First-principles data

According to BEEF-vdW, trigonal Mg₅Hg₃S₇Se [No. 156] has a hole effective mass m_h* harmonically averaged over directions of 0.402 m_0.

At the HSE06 hybrid DFT level, Pb6S2SeTe3 [Pmmm] (+0.75% biaxial strain in the (001) plane) shows a calculated band gap of 0.39 eV.

At the HSE06 hybrid DFT level, rhombohedral AlGa₂Ni₄Y [No. 166] shows a formation energy per atom of -0.56 eV per atom.

According to HSE06+BSE, rock-salt aluminum nitride (under uniaxial strain of -0.75% in the [001] direction) has a 589 nm refractive index with excitonic contributions included of 2.361. Experimentally, unstrained AlN (wurtzite, P63mc) has a refractive index of 2.15 (300 K, infrared).

According to HSE06+D3, monoclinic titanium trisulfide [No. 11] has a m_e* of 0.73 m_0.

At the r2SCAN meta-GGA level, tetragonal ZrCdN₂ [No. 141] shows a theoretical density of 7.396 g/cm^3, an average distance from each atom to its closest neighbor of 2.235 Å, a cell parameter a of 4.561 Å, a lattice constant c of 10.00 Å and a mean distance between the zirconium site and the 6 closest atoms of 2.270 Å.

According to r2SCAN meta-GGA, monoclinic WIn₂O₆ [No. 12] (keeping the Bi₂WO₆ lattice) (remark: doubtful) has a hole effective mass m_h* harmonically averaged over directions of 2.721 m_0.

According to r2SCAN meta-GGA, hexagonal SrHOBr [No. 186] (keeping the SrHOCl lattice) has a m_e* of 0.36 m_0.

According to MACE-MPA-0+D3(BJ) (machine-learned potential), C8H26Al2N4 [P-1] (at 3 GPa) has a volume of 7.9 Å^3/atom.

According to GGA-PBEsol, monoclinic RbSeO₂F [No. 11] ((001) in-plane biaxial strain of -1.6%) (remark: doubtful) has a m_e* of 0.98 m_0.

According to HSE06+D3(BJ), trigonal PtSn₃S₆Se₂ [No. 156] (remark: doubtful: it includes the strain energy of another functional's geometry) has a formation energy per atom of -0.53 eV per atom.

At the GGA-PBEsol level, Na2SrMnP2O8 [P-3m1] (remark: doubtful) shows a hole effective mass m_h* harmonically averaged over directions of 3.500 m_0.

At the MS1 level, hexagonal AlV₂TiC₂ [No. 194] shows a formation energy per atom of -0.66 eV per atom.

According to GGA-PBEsol, orthorhombic HgAg₂GeS₂Se₂ [No. 42] has a formation energy per atom of -0.20 eV per atom.

At the rev-vdW-DF2 level, monoclinic B₂ClBr₅ [No. 6] (pressure: 4 GPa) shows a volume of 23.3 Å^3/atom.

At the HSE06 hybrid DFT level, In3GaP4 [R-3m] shows a calculated band gap of 0.00 eV. In experiments on In0.75Ga0.25P (P63mc), the band gap is 1.6 eV (nanostructure, 10 K, photoluminescence assigned to band-to-band emission).

At the SCAN+rVV10 level, monoclinic Mo₃Se₂S₂ [No. 12] (keeping the Bi₃Se₂S₂ lattice) shows a net magnetization of 1.43 Bohr magnetons per atom.

At the HSE06+D3 level, orthorhombic CdMgGe₂O₄ [No. 25] shows a calculated E_g^dir of 1.138 eV and a median optical transition energy of 4.976 eV.

According to SOGGA, rhombohedral InNi₈Ca₃ [No. 160] (pressure: 5 GPa) has a volume of 13.7 Å^3/atom.

At the r²SCAN+D3(BJ) level, orthorhombic Ta₆Te₃S [No. 38] (pressure: 4 GPa) shows a volume of 20.2 Å^3/atom.

According to HSE06 hybrid DFT, rhombohedral HgNa₂Cs₂Sb₂ [No. 166] has a calculated E_g^dir of 1.311 eV and a hole effective mass m_h* harmonically averaged over directions of 1.315 m_0.

At the HSE06 hybrid DFT level, beta-ditantalum nitride ((0001) in-plane biaxial strain of +0.75%) shows a DOS within ~0.2 eV of E_F of 0.259 states/eV per atom, a strain-induced change in total energy of 2.450 meV/atom and an average of the two in-plane principal stresses (tension taken as positive) of 4.120 GPa.

According to r2SCAN meta-GGA, Pd7Cu [Fm-3m] has a volume of 14.6 Å^3/atom.

At the vdW-DF2 level, tetragonal MnRbSb [No. 129] shows a net magnetization of 0.00 Bohr magnetons per atom.